Simulation summary

Ga2SeS in P-3m1 by r²SCAN+rVV10 → bulk elastic modulus 34 GPa
PF$_{5}$(10$\bar{1}$3) surface in No. 194 by r²SCAN+rVV10 → surface energy σ 0.1 J m-2
zinc-blende GaP in F-43m by HSE06 hybrid DFT → calculated direct gap E$_{g}$^dir 2.79 eV, calculated band gap with SOC 2.23 eV; vs experiment: smallest direct gap 2.9 eV (300 K), band gap 2.26 eV (300 K)
fcc Co by r2SCAN meta-GGA → volume per atom 11 Å^3/atom; vs experiment: volume 11.13 Å³/atom (diffraction)
LiNi3AlO5 in Cm by r²SCAN+U → crystallographic density D$_{x}$ 5.52 g cm⁻³, decomposition energy (negative if stable) 34 meV/atom
thortveitite-type In$_{2}$Ge$_{2}$O$_{7}$(1 1 0) surface in No. 12 by r2SCAN meta-GGA → surface energy σ 1.0 J m-2
Ca3AsN in Pnma by diffusion Monte Carlo on cohesion (with LDA's fixed nodes) → diffusion Monte Carlo cohesive energy 3.84 eV/atom
NaTl2ScF6 in Fm-3m by r2SCAN meta-GGA → shear modulus 23 GPa, E-modulus 60 GPa
Ga$_{2}$Co$_{3}$Mn$_{3}$ in No. 160, double counting: fixed, bands: r2scan, kelvin: 600 by r²SCAN+DMFT at 600 K with a fixed double counting, paramagnetic → PM-state E$_{gap}$ (DMFT) 0.0 eV, largest long-time local moment (z component, paramagnetic DMFT) 3.24 μB, highest DMFT-calculated instantaneous local moment along the quantization axis 3.48 μB
Ga$_{6}$Fe$_{6}$Zr(0 1 1) surface in No. 71 by r2SCAN meta-GGA → surface energy σ 1.9 J m-2
Fe$_{2}$Pb$_{3}$F$_{12}$ in No. 2 by PBEsol+DMFT at 600 K → share of the density of states projected onto magnetic ions at the poorer edge of that gap 12 %
WSrN$_{3}$ in No. 12 by r2SCAN meta-GGA → crystallographic density D$_{x}$ 6.43 g cm⁻³, decomposition energy (negative if stable) 220 meV/atom, energy of cohesion 5.48 eV/atom
CoScTe in F-43m by r2SCAN meta-GGA → volume per atom 18 Å^3/atom
LiMgAuSn in F-43m, (100) surface by r²SCAN+rVV10 → surface energy σ 0.8 J m-2
AlCe$_{3}$ in No. 194 by r2SCAN meta-GGA → crystallographic density D$_{x}$ 7.03 g cm⁻³, decomposition energy (negative if stable) 17 meV/atom, energy of cohesion 4.09 eV/atom, density of states at the Fermi energy 1.79 per eV per atom; vs experiment: density 6.342 g/cm³ (hexagonal, X-ray density)
CsS$_{4}$ in No. 57 by HSE06 hybrid DFT → calculated direct gap E$_{g}$^dir 2.20 eV, calculated band gap with SOC 2.17 eV
Magnéli phase V$_{3}$O$_{5}$ in No. 13 by HSE06 hybrid DFT → volume per atom 10 Å^3/atom; vs experiment: volume 10.24 Å³/atom (diffraction)
Ti5Ga3 in I4/mcm by r2SCAN meta-GGA → net magnetic moment μ 0.5 μB/atom
InSrI$_{3}$(0 2 1) surface in No. 63 by r²SCAN+rVV10 (remark: perhaps lowered by a distortion) → surface energy σ 0.2 J m-2
LaCo2AsN in Cmcm by r2SCAN meta-GGA → net magnetic moment μ 0.0 μB/atom
Cs$_{2}$As$_{3}$ in No. 69 by r2SCAN meta-GGA → ion-clamped dielectric constant (r²SCAN) 4.88
Mg$_{3}$TeO$_{6}$(21$\bar{3}$4) surface in No. 148 by r2SCAN meta-GGA → surface energy σ 1.5 J m-2
Hf$_{5}$ScN$_{6}$ in No. 12 by r2SCAN meta-GGA → net magnetic moment μ 0.0 μB/atom
Pb$_{3}$O$_{4}$ in No. 55 by r2SCAN meta-GGA → calculated band gap 1.4 eV; vs experiment: Pb3O4 (red lead, P42/mbc): band gap 2.25 eV